C8H8O4W (Aea2): theory against experiment

Volume: calculated: r2SCAN+rVV10 11.12 Å³/atom | expt.: 11.86 Å³/atom (200 K, diffraction)